formula & symmetry & system & functional & remark & result & expt. \\
\hline
Ge1 N4 Sc2 Zn1 & I$\bar{4}$, tetragonal & - & PET-MAD-S 1.6 (machine-learned potential) & - & elastic stiffness constant C$_{44}$ 93.32 GPa; Poisson's ratio (Voigt–Reuss–Hill average) 0.330; polycrystalline longitudinal sound velocity 7.156 km s⁻¹; transverse sound velocity v$_{t}$ of the polycrystalline aggregate 3.607 km s⁻¹; elastic Debye temperature θ$_{D}$ 514.6 K & - \\
Hg2 Se1 Te2 Zn1 & Imm2, orthorhombic & ε_[100] = -2.4%, uniaxial & PET-OMAD-S (machine-learned potential) & without LO-TO splitting & maximum zone-center phonon frequency (no LO-TO splitting) 184 cm^-1 & - \\
Cd1 Ir2 Sn2 & P$\bar{3}$m1, trigonal & +2% (0001) biaxial strain & r2SCAN & - & a-axis lattice constant 4.605 Å; lattice parameter c 5.391 Å; crystallographic density D$_{x}$ 12.31 g/cc; avg. NN distance r$_{NN}$ 2.679 Å; shortest Ir–neighbor distance in the first coordination shell 2.642 Å; maximum distance from Ir to its first-shell neighbors 2.825 Å & - \\
Au4 Zn3 Zr1 & P4/mmm, tetragonal & - & PBEsol & - & atomic volume 16.5 Å³/atom & - \\
Hf1 Sn1 Ti1 & I4mm, tetragonal & - & HSE06 & - & calculated electronic band gap 0.00 eV & - \\
AgInS$_{2}$ (AIS) & R3m, rhombohedral & - & PBEsol & - & crystallographic density D$_{x}$ 4.948 g/cc; avg. NN distance r$_{NN}$ 2.452 Å; a-axis lattice constant 4.112 Å; lattice parameter c 19.72 Å; average nearest-neighbor distance at the 4-coordinate Ag site 2.483 Å & AgInS2 (chalcopyrite, I-42d): density = 5 g/cm³ (X-ray) \\
Al2 As4 In5 P3 & R3m, rhombohedral & - & PET-MAD-S 1.6 (machine-learned potential) & - & lowest zone-centre optic mode frequency (negative when imaginary) 28.73 cm^-1 & - \\
RbHS & P21/m & +0.75% biaxial strain in the (010) plane & LDA & - & E$_{strain}$ 0.193 meV/atom; average in-plane stress (tensile positive) 0.175 GPa & - \\
C1 N1 Ti1 V1 & R$\bar{3}$m, rhombohedral & - & PBEsol & - & atomic volume 9.1 Å³/atom & - \\
Y2Se3 & C2/m & +3% biaxial strain in the (001) plane & r2SCAN & - & atomic volume 30.0 Å³/atom & - \\
C4 Ta2 W1 Zr1 & Cmmm, orthorhombic & - & LAK & - & density of states within about 0.2 eV of the Fermi energy 0.283 states/eV per atom & - \\
In2 Ni1 & Fm$\bar{3}$m, cubic & - & r2SCAN & - & atomic volume 19.5 Å³/atom & - \\
Y$_{2}$GeO$_{5}$ (yttrium oxyorthogermanate) & Cmc2$_{1}$, orthorhombic & +2% (001) biaxial strain & SevenNet-l3i5 (machine-learned potential) & - & atomic volume 14.4 Å³/atom & unstrained Y2GeO5 (C2/c): volume = 14.09 Å³/atom (300 K, diffraction) \\
4H-silicon carbide & - & -1% (11$\bar{2}$0) biaxial strain & PET-OMAD-S (machine-learned potential) & - & atomic volume 10.2 Å³/atom & unstrained SiC (R3m): volume = 10.35 Å³/atom (diffraction) \\
AgAl4 & R-3m & +2% uniaxial strain along [11-20] & r2SCAN & - & density of states within about 0.2 eV of the Fermi energy 0.299 states/eV per atom; E$_{strain}$ 2.644 meV/atom; uniaxial stress σ (positive in tension) 2.486 GPa & - \\
KBaYWO6 & F-43m & - & PBEsol & - & formation energy from the elements -2.85 eV per atom & - \\
Cu1 Mg1 P1 & F$\bar{4}$3m, cubic & - & HSE06 & - & calculated electronic band gap 1.59 eV & - \\
Sr$_{2}$SnO$_{4}$ (strontium orthostannate) & Cmce, orthorhombic & -3% (100) biaxial strain & HSE06 & - & maximum distance from O to its first-shell neighbors 2.043 Å; relative change in the (100) interplanar spacing 2.514 % & - \\
Ag2CuMg & Pmm2 & - & LDA & - & density of states within about 0.2 eV of the Fermi energy 0.270 states/eV per atom; mean carrier speed at the Fermi energy 10.73 10⁵ m/s & - \\
C1 Sc2 Se1 & P6$_{3}$/mmc, hexagonal & - & PBEsol & - & bulk modulus 125 GPa & - \\
GeTe$_{2}$ (germanium ditelluride) & P$\bar{3}$m1, trigonal & lattice fixed to that of PtTe$_{2}$ & r2SCAN & - & lowest zone-centre optic mode frequency (negative when imaginary) 114.1 cm^-1 & - \\
Ir4 Ni1 Si2 & R$\bar{3}$m, rhombohedral & +4.5% (0001) biaxial strain & PET-OMAD-S (machine-learned potential) & - & atomic volume 14.2 Å³/atom & - \\
Hf1 Mo1 Pd1 Ti1 & F$\bar{4}$3m, cubic & - & HSE06 & - & atomic volume 16.6 Å³/atom & - \\
TaNb3B4 & Cm & - & WC & - & density of states within about 0.4 eV of the Fermi energy 0.243 states/eV per atom & - \\
Br3 H2 I1 Sc2 & P3m1, trigonal & - & RPA@r2SCAN & - & formation energy from the elements -1.47 eV per atom & - \\
Mo4GeSn3 & P-6m2 & - & MACE-MPA-0 (machine-learned potential) & doubtful: it relaxed to a cell whose proportions differ from the given one's by over 8% & atomic volume 18.0 Å³/atom & - \\
C2 Cr2 Sr1 & I4/mmm, tetragonal & - & N12 & - & atomic volume 13.5 Å³/atom & - \\
Hf2 N1 Ta1 Ti1 & P4/mmm, tetragonal & - & SevenNet-0 (machine-learned potential) & - & Hill shear modulus 49.46 GPa; Young's modulus E in the Hill approximation 133.4 GPa; elastic stiffness constant C$_{11}$ 259.6 GPa; elastic stiffness constant C$_{12}$ 108.8 GPa; elastic stiffness constant C$_{13}$ 105.9 GPa; elastic stiffness constant C$_{33}$ 179.5 GPa & - \\
Ag2 Be1 S4 Ti1 & I$\bar{4}$2m, tetragonal & - & PBEsol & - & atomic volume 19.5 Å³/atom & - \\
Ag1 Cu1 Ga2 S2 Te2 & C2, monoclinic & - & HSE06 & - & calculated electronic band gap 1.37 eV & - \\
Ba2 Cr1 O5 S1 V1 & I4mm, tetragonal & lattice fixed to that of Ba$_{2}$CrNbSO$_{5}$ & r2SCAN & - & maximum local spin moment 2.672 μB & - \\
ordered LiGa$_{0.5}$Al$_{0.5}$O$_{2}$ & I$\bar{4}$, tetragonal & - & mBEEF & doubtful & direction-averaged hole mass m$_{h}$ (harmonic mean) 3.570 m0 & - \\